First-principles data

Within r2SCAN meta-GGA, Ta$_2$VRu (space group P4/mmm) is found to have a formation enthalpy of -0.35 eV/atom.

Within r2SCAN meta-GGA, CsGa3S5 (space group P21/c) is found to have an electronic band gap at the r2SCAN level without SOC of 3.38 eV.

Within r²SCAN+rVV10, C$_{16}$H$_{10}$Br$_{12}$ (space group P$\bar{1}$) is found to have a m$_e$* of 3.80 m_0.

Within r2SCAN meta-GGA, CdPtSn$_2$O$_6$ (space group Cmmm) is found to have a shortest Pt–O bond length of 2.00 angstrom, a shortest Sn–O bond length of 2.07 angstrom and a shortest Cd–O bond length of 2.35 angstrom.

Within r²SCAN+rVV10 shifted to the HSE06 gap, Tl$_2$Pa$_2$Se$_5$ (space group Cmce) is found to have a computed E$_{onset}$ − E$_g$ of 0.00 eV, a photon energy at which the direct absorption coefficient reaches 10 μm⁻¹ of 1.62 eV, a direct optical absorption coefficient α at λ = 589 nm of 7.2 per μm and a photovoltaic efficiency limit of a 0.5 μm film from direct optical transitions of 32.5 %.

Hf$_4$Mn (space group I4/m) was studied in r2SCAN meta-GGA, where its electronic density of states N(E$_F$) with SO coupling equals 0.82 per eV per atom and its atomization energy per atom with SOC equals 5.45 eV/atom.

Cm$_2$Ti$_2$O$_5$S$_2$ (space group I4/mmm) was studied in r2SCAN meta-GGA, where its shortest Ti–O bond length equals 1.79 angstrom, its Cm–O nearest-neighbor distance equals 2.50 angstrom and its Cm–S nearest-neighbor distance equals 2.84 angstrom.

Pd$_4$Pt$_2$Sn (space group C2/m) was studied in r2SCAN meta-GGA, where its bare intraband plasma frequency ħω_p equals 3.95 eV, its lowest bare plasma energy over all polarisations equals 3.64 eV, its energy of the lowest plasmon mode equals 20.98 eV, its plasmonic quality factor −ε$_1$/ε$_2$ at 633 nm equals 0.60, its solar absorptance of an opaque sample equals 30 % and its luminous transmittance T$_{lum}$ for a 10 nm thin film equals 23 %.

CsTl$_2$NbS$_4$ (space group I$\bar{4}$2m) was studied in r²SCAN+rVV10 shifted to the HSE06 gap, where its ordinary refractive index at 589 nm equals 2.68 and its n$_c$(589 nm) equals 2.40.

Sr$_2$PtAg$_2$ (space group Cmcm) was studied in r2SCAN meta-GGA, where its occupation n_5d per Pt atom equals 9.5, its centre of gravity of the occupied Pt 5d states with respect to the Fermi energy equals -2.60 eV, its occupation n_4d per Ag atom equals 9.9 and its centre of gravity of the occupied Ag 4d states with respect to the Fermi energy equals -4.87 eV.

Within r²SCAN shifted to the HSE06 gap, HgBeS2 (space group Pna21) is found to have a refractive index n along [100] at λ = 589 nm of 2.60, a b-axis refractive index at 589 nm of 2.76 and a n$_c$(589 nm) of 2.72.

Na5Co2S4Br (space group I4mm) was studied in r2SCAN meta-GGA, where its modulus of rigidity equals 17.8 GPa, its Young's modulus equals 45.8 GPa, its Poisson's ratio ν equals 0.29, its density equals 2.85 g cm⁻³, its inverse volume compressibility equals 35.9 GPa and its elastic anisotropy index Aᵁ equals 0.06.

Within r2SCAN meta-GGA, K$_4$Pb$_3$O$_8$ (space group R$\bar{3}$m) is found to have an energy separation between the two highest valence bands of 0.03 eV.

Within r²SCAN + spin-orbit coupling, CsBaHgF6 (space group Imma) is found to have a μ$_{orb}$ of Hg (spins ∥ a) of 0.067 μ_B and a μ$_{orb}$ of Hg (spins ∥ c) of 0.076 μ_B.

YMg$_4$Pd$_5$ (space group P4/mmm) was studied in r2SCAN meta-GGA, where its elastic stiffness constant C$_{11}$ equals 109 GPa, its elastic stiffness constant C$_{12}$ equals 83.1 GPa, its elastic stiffness constant C$_{13}$ equals 94.5 GPa, its elastic stiffness constant C$_{33}$ equals 134 GPa, its elastic stiffness constant C$_{44}$ equals 48.6 GPa and its elastic stiffness constant C$_{66}$ equals 54.3 GPa.

orthorhombic zinc monoantimonide was studied in r²SCAN shifted to the HSE06 gap, where its refractive index n along [100] at λ = 589 nm equals 7.60, its b-axis refractive index at 589 nm equals 5.38 and its n$_c$(589 nm) equals 5.32. As measured, it has a refractive index of 4.51 (single crystal, along a, polarised mid-infrared interference fringes) and a refractive index of 4.3 (single crystal, along c, polarised mid-infrared interference fringes).